Simulation summary

At the HSE06@PBE level, CdGa2O4 spinel (under biaxial strain of +1% in the (001) plane) shows a calculated E_gap of 3.23 eV. When unstrained CdGa2O4 (Fd-3m) is measured, the band gap is 3.5 eV (powder, diffuse reflectance).

According to HSE, Ca2InSbO6 (space group P4/mmm) has a calculated E_gap of 1.65 eV. Experiment gives Ca2InSbO6 (P21/c) a band gap of 4.5 eV (powder, diffuse reflectance).

At the SCAN level, Li2PbAl (space group P4/mmm) shows a calculated E_gap of 0.00 eV.

At the HSE06@PBE level, K2TaNbO6 (space group P4/mmm) (shear strain of +3.6% between the [100] and [001] directions) shows a calculated E_gap of 3.46 eV. When unstrained KTa0.5Nb0.5O3 (alloy) is measured, the band gap is 3.6 eV.

At the WC level, InAlAsBi (space group Pmm2) (-3% biaxial strain in the (100) plane, other dimensions held) shows a calculated E_gap of 0.00 eV.

At the GGA-PBEsol level, Pb2CdS2Se (space group P3m1) shows a calculated E_gap of 0.53 eV.

At the PBE+D3(BJ) level, CdSbSnI (space group Pmmn) shows a calculated E_gap of 0.00 eV.

At the LDA level, anatase HfO2 shows a calculated E_gap of 4.29 eV. When HfO2 (monoclinic, P21/c) is measured, the band gap is 5.7 eV.

According to HSE06@PBE, GeSi5N8 (space group Pm) (under biaxial strain of -3.6% in the (001) plane) has a calculated E_gap of 5.55 eV.

At the r2SCAN+rVV10 level, Mo4IrPt2Ag (space group Pmm2) (+1.5% biaxial strain in the (001) plane) shows a calculated E_gap of 0.00 eV.

At the GGA-PBEsol level, ScAlN2 (space group P4/mmm) shows a calculated E_gap of 0.58 eV.

According to HSE06+D3(BJ), CdZnSSe (space group P3m1) (lattice parameters set to HgZnSSe values) has a calculated E_gap of 1.84 eV. Experiment gives Cd0.5Zn0.5S0.5Se0.5 (wurtzite, P63mc) a band gap of 2.43 eV (film, 300 K, optical transmission).

According to LAK, MgSbBiS (space group P4/nmm) (P = 3 GPa) has a calculated E_gap of 0.00 eV.

According to GW (G₀W₀@PBE), HfZrO4 (space group P-4m2) (under biaxial strain of +3% in the (100) plane) has a calculated E_gap of 5.85 eV.

At the r²SCAN level, NbWCr2N2 (space group P4/nmm) (under biaxial strain of +1.5% in the (100) plane, other dimensions fixed) shows a calculated E_gap of 0.00 eV.

At the HSEsol level, Zn2PBr (space group R3m) shows a calculated E_gap of 0.70 eV.